Calculated properties

With PBE, we obtain for ZrO2 (Pca21) a calculated band-gap energy of 3.92 eV. As measured, ZrO2 (phase not stated) has a band gap of 5.8 eV.

With HSE06, we obtain for a 2D slab of As2S3 (P21/c) (2 layers thick) a calculated band-gap energy of 2.60 eV. Measurements on bulk As2S3 (monoclinic, P21/c) find a band gap of 2.5 eV.

With vdW-DF-cx, we obtain for 1T-SnSe2 (P-3m1) a calculated band-gap energy of 0.25 eV. Experiment gives it a band gap of 1.0 eV (n-type).

Calculations on the (001) surface of LiInO2 (I41/amd) (9.3 Å film) with HSE06@PBE yield a calculated band-gap energy of 2.31 eV. Experimentally, LiInO2 (I41/amd) has an optical gap of 4.0 eV (from a Tauc plot, at an unstated temperature, by diffuse reflectance, on a powder).

Calculations on ZnSiO3 (C2/m) with mBJ yield a calculated band-gap energy of 4.21 eV.

Calculations on a 2D slab of ε-GaSe (4 layers thick) with optB86b-vdW yield a calculated band-gap energy of 1.03 eV. In experiments on GaSe (two tetralayers, P-6m2), the band gap is 3.0 eV (few layers, film, 2 layers, 77 K, STS).

Calculations on the (110) surface of IrRhAl2 (P4/mmm) (8.4 Å film) with r2SCAN yield a calculated band-gap energy of 0.00 eV.

With r2SCAN, we obtain for the (100) surface of ordered Sr0.5Ca0.5TiO3 (I-42m) (8.2 Å thick layer) a calculated band-gap energy of 2.85 eV.